- Rb3NaAu2Sb2 (rubidium sodium gold antimonide) (space group Pm): hybrid DFT (HSE06) theoretical VBM–CBM gap 1.3 eV
- rhombohedral NbKO3 (space group R3m), Ge-on-Nb substitution (Ge_{Nb}), site fraction 1/7: r2SCANh theoretical largest energy gap near the Fermi level 2.983 eV, theoretical electronic gap between occupied and empty levels 0.000 eV
- LaSO (space group Cmce): DFT (r2SCAN) V/N 19 A^3/atom; vs lab value: volume 19.43 Å³/atom (diffraction)
- PtAgF6 (platinum silver fluoride) (space group R-3), neutral interstitial H atom (H_{i}), 32-site supercell: MS1 electronic density of states near the Fermi level (within about 0.4 eV) 0.576 states/eV per atom
- Ca2SnO4 (space group Pbam), B substituting for Sn, 1 in 4: DFT-PBEsol net magnetic moment of the simulation cell (spin only) 1 Bohr magnetons, maximum site-projected spin moment 0.451 Bohr magnetons
- FeBi2F8 (space group C2/m), (110) surface, 11.5 Å film: BEEF-vdW maximum site-projected spin moment 3.668 Bohr magnetons
- Ti2Rh8Zn3InGa2 (space group I4/mmm): PET-MAD-S 1.6 (machine-learned potential) E_f -0.7 eV/atom
- CsKUBr6 (cesium potassium uranium bromide) (space group F-43m): DFT-PBEsol magnetic moment per atom 0.2 μB per atom